MgMnO₄ [Cmcm] was studied in r2SCAN+U, where its ΔHf equals -1.74 eV/atom. Within DFT-r2SCAN, Mg₃Ag₇Ga₂ [I4/mmm] is found to have a total magnetic moment per atom of 0.00 μB per atom. AgIn₅S₈ [F4̄3m] was studied in DFT-HSE06, where its theoretical band gap equals 0.95 eV. When AgIn5S8 (alloy, Fd-3m) is measured, the band gap is 1.79 eV (300 K, optical absorption edge). Rh₇Pd [Fm3̄m] was studied in DFT-r2SCAN, where its phonon-limited resistivity at 300 K along the most conductive direction (r2SCAN, with any spin-orbit correction) equals 8.69 uOhm cm. Ag₂B₂TeS₃ [C2] was studied in DFT-r2SCAN, where its volume equals 17.8 Å^3/atom. La₄Zn₃Bi₈ [I4̄2m] was studied in DFT-r2SCAN, where its elastic shear modulus equals 28 GPa and its elastic modulus equals 71 GPa. Within r2SCAN+rVV10, KCdAuSe₂ [Cmme] is found to have a theoretical band gap of 1.97 eV. AgHg₆F₁₂ [R3̄] was studied in DFT-r2SCAN, where its crystal density equals 8.48 g/cm³, its energy relative to the most stable decomposition products equals 49 meV/atom, its cohesive energy equals 2.34 eV/atom and its total density of states (TDOS) at EF equals 0.07 per eV per atom. CsNdCdTe₃ [Cmcm] was studied in r2SCAN+rVV10, where its crystal density equals 5.58 g/cm³ and its energy relative to the most stable decomposition products equals -23 meV/atom. In the lab, it shows a density of 5.596 g/cm³ (orthorhombic, calculated from X-ray cell). Within Boltzmann equation in the hybrid HSE06+D3, C₆N₄ [P4₂/mnm] (remark: relaxed again into space group P2_1/c, with a volume 26% smaller than its try's) is found to have a HSE06-BTE average phonon linewidth normalized by frequency at 300 K of 61.40 %. Within linear response in r2SCAN, Ti₃CuO [Cmcm] is found to have an electron-phonon coupling strength of 0.58. Pd₆Au₃In [P2₁/m] was studied in DFT-r2SCAN, where its volume equals 16.1 Å^3/atom. CdSbAs [R3m] was studied in r2SCAN+rVV10, where its total magnetic moment per atom equals 0.00 μB per atom. Within Boltzmann transport at a constant relaxation time (r2SCAN's bands fitted to HSE06's, with spin-orbit coupling), ordered PbSe₀.₅S₀.₅ [R3̄m] (temperature: 900, bands: hse06) is found to have an intrinsic (undoped) thermoelectric power at 900 K of -5 μV/K. Ge₂SiAs₃ [C2/m] was studied in r2SCAN+rVV10, where its total magnetic moment per atom equals 0.00 μB per atom. Within r2SCAN+U, ZnMnSnO₄ [P4₁22] (temperature: 300) is found to have a four-phonon scattering fraction for heat-carrying modes at 300 K from the Boltzmann transport equation with r2SCAN+U of 4.1 % and a phonon mean free path at 50% cumulative lattice thermal conductivity at 300 K (BTE, r2SCAN+U) of 183.9 nm.